DFT results

[GGA-PBE] B1 scandium nitride: volume per atom = 12 Å^3/atom; vs measured: volume = 10.94 Å³/atom (diffraction)
[GGA-PBE] NbMoAs₂ in P-3m1, neutral As-on-Nb antisite (AsNb) (site 2 of 2), supercell of 32 atoms: density of states N(E) averaged over approximately EF ± 0.4 eV = 0.483 states/eV per atom
[HSE03] ordered Cd₀.₅Hg₀.₅S₀.₅Se₀.₅ (11-20) in R3m, 8.5 Å thin film: calculated band gap = 1.7 eV
[GGA-PBEsol] copper aluminum ditelluride in I-42d, Ga dopant on an Al site (GaAl), on 1 of 8 sublattice sites: ΔE_sub = 0.2 eV
[r²SCAN] Ca4InBi in P4mm (remark: doubtful): density of states N(E) averaged over approximately EF ± 0.4 eV = 0.625 states/eV per atom
[GGA-PBE] AuInSn, (110) film, about 9 Å thick, with Al for the outermost In: average distance from each atom to its closest neighbor = 2.770 angstrom, distance between the outermost atomic planes = 7.828 angstrom, nearest-neighbour separation between a substitutional atom and the host film = 2.663 angstrom
[GGA-PBEsol] Ta2V3Mn in R-3m, neutral Mn-on-Ta antisite, 24-atom cell, from the pure elements: formation enthalpy = 1.6 eV
[SevenNet-l3i5 (machine-learned potential)] TiVNb2O8 in C222: bulk modulus B = 126 GPa